{"formula": "SrInCuS3", "sg": "Cmcm", "xc": "DFT (PBEsol)", "remark": "doubtful", "orientationally averaged effective hole mass (harmonic average) [m_e]": 0.749}
{"formula": "NbMo4Pt2Rh", "sg": "P-4m2", "xc": "HSE06 hybrid DFT", "average volume per atom [Å3/atom]": 15.5}
{"formula": "CaMn2NP", "sg": "Cmcm", "xc": "r2SCAN meta-GGA", "remark": "doubtful", "average volume per atom [Å3/atom]": 13.6}
{"formula": "Zr2AgAuZn2", "sg": "P-6m2", "case": "at 5 gigapascals", "xc": "HSE06 hybrid DFT", "calculated Eg [eV]": 0.00}
{"formula": "ZnPt2In", "sg": "Pmm2", "case": "+1% biaxial strain parallel to (010), zero out-of-plane strain", "xc": "MACE-MPA-0 (machine-learned potential)", "remark": "without LO-TO splitting", "highest phonon wavenumber at q = 0 (without LO–TO splitting) [cm⁻¹]": 170}
{"formula": "LaHgPO", "sg": "P4/nmm", "xc": "MACE-MPA-0 (machine-learned potential)", "E_f [eV/atom]": -1.70}
{"formula": "PdCuSc2", "sg": "Fm-3m", "case": "on the lattice of PdCuAl2", "xc": "vdW-DF2", "lowest optical-branch frequency at the BZ center (negative for an imaginary mode) [cm⁻¹]": 146.3}
{"formula": "IrRu3", "sg": "Pm-3m", "xc": "r2SCAN meta-GGA", "E_f [eV/atom]": 0.02}
{"formula": "RuCu4Al3", "sg": "P3m1", "xc": "r2SCAN meta-GGA", "average volume per atom [Å3/atom]": 13.2}
{"formula": "Mg3ZnSi2O8", "sg": "Cm", "case": "+1% axial strain in the [001] direction", "xc": "DFT (PBEsol)", "E_strained − E_unstrained [meV per atom]": 0.781, "tension-positive uniaxial stress [GPa]": 2.827}
{"formula": "Lu2Ni2GeSi", "sg": "P-6m2", "case": "cell parameters taken from La2Ni2GeSi", "xc": "HSE06 hybrid DFT", "calculated Eg [eV]": 0.00}
{"formula": "alpha-PbO2-type SnO2", "sg": "Pbcn", "case": "+2.4% biaxial strain parallel to (001), zero out-of-plane strain", "xc": "DFT (PBEsol)", "remark": "doubtful", "static dielectric constant κ": 14.0, "lab value": "unstrained SnO2 (cassiterite, P42/mnm): static permittivity = 14 (natural mineral, dielectric-liquid separation method)"}
{"formula": "MoW2N6", "sg": "C222", "case": "at 0.5 gigapascals", "xc": "r2SCAN meta-GGA", "remark": "doubtful", "⟨ε∞⟩": 10.21, "directionally averaged long-wavelength refractive index": 3.196}
{"formula": "AsTaO4", "sg": "Cm", "xc": "HSE06 hybrid DFT", "⟨d⟩ from the As site to its 4 NNs [angstrom]": 1.946}
{"formula": "Mg5ZnTe6", "sg": "P-31m", "case": "+2% axial strain in the [0001] direction", "xc": "HISS+SOC", "calculated Eg [eV]": 0.56}
{"formula": "Mn2GeSe4", "sg": "Cmmm", "case": "cell parameters taken from Mn2SnSe4", "xc": "r2SCAN meta-GGA", "lowest optical-branch frequency at the BZ center (negative for an imaginary mode) [cm⁻¹]": 68.48}
{"formula": "ZnPS3", "sg": "R-3", "xc": "MACE-MPA-0+D3(BJ) (machine-learned potential)", "E_f [eV/atom]": -0.52}
{"formula": "Ca3WO6", "sg": "C2/m", "case": "+1.5% axial strain in the [100] direction", "xc": "r2SCAN meta-GGA", "remark": "without LO-TO splitting", "highest phonon wavenumber at q = 0 (without LO–TO splitting) [cm⁻¹]": 820, "lab value": "unstrained Ca3WO6 (P21/c): highest zone-centre phonon = 811 cm⁻¹ (powder, Raman)"}
{"formula": "Na3InI2Cl4", "sg": "P-1", "xc": "DFT (PBEsol)", "E_f [eV/atom]": -1.40}
{"formula": "W4Mo", "sg": "Fmmm", "case": "+1.6% axial strain in the [010] direction", "xc": "EAM (force field)", "lowest optical-branch frequency at the BZ center (negative for an imaginary mode) [cm⁻¹]": 77.67}
{"formula": "LuFCl2", "sg": "C2/c", "xc": "HSE06 hybrid DFT", "electron effective mass [m_e]": 1.07}
{"formula": "Mo2RuAl3", "sg": "P63/mmc", "xc": "DFT (PBEsol)", "average DOS within approximately ±0.4 eV of the Fermi level [states/eV per atom]": 0.545, "shear modulus (VRH average) [GPa]": 108.6, "isotropic Young's modulus in the Voigt–Reuss–Hill (VRH) scheme [GPa]": 274.5, "single-crystal elastic constant C11 [GPa]": 330.7, "single-crystal elastic constant C12 [GPa]": 95.04, "single-crystal elastic constant C13 [GPa]": 135.5}
{"formula": "HfNbTi2N4", "sg": "I4/mmm", "xc": "DFT (PBEsol)", "remark": "without LO-TO splitting", "highest phonon wavenumber at q = 0 (without LO–TO splitting) [cm⁻¹]": 630}
{"formula": "As3S3O2", "sg": "I4/mmm", "xc": "vdW-DF", "calculated Eg [eV]": 0.00}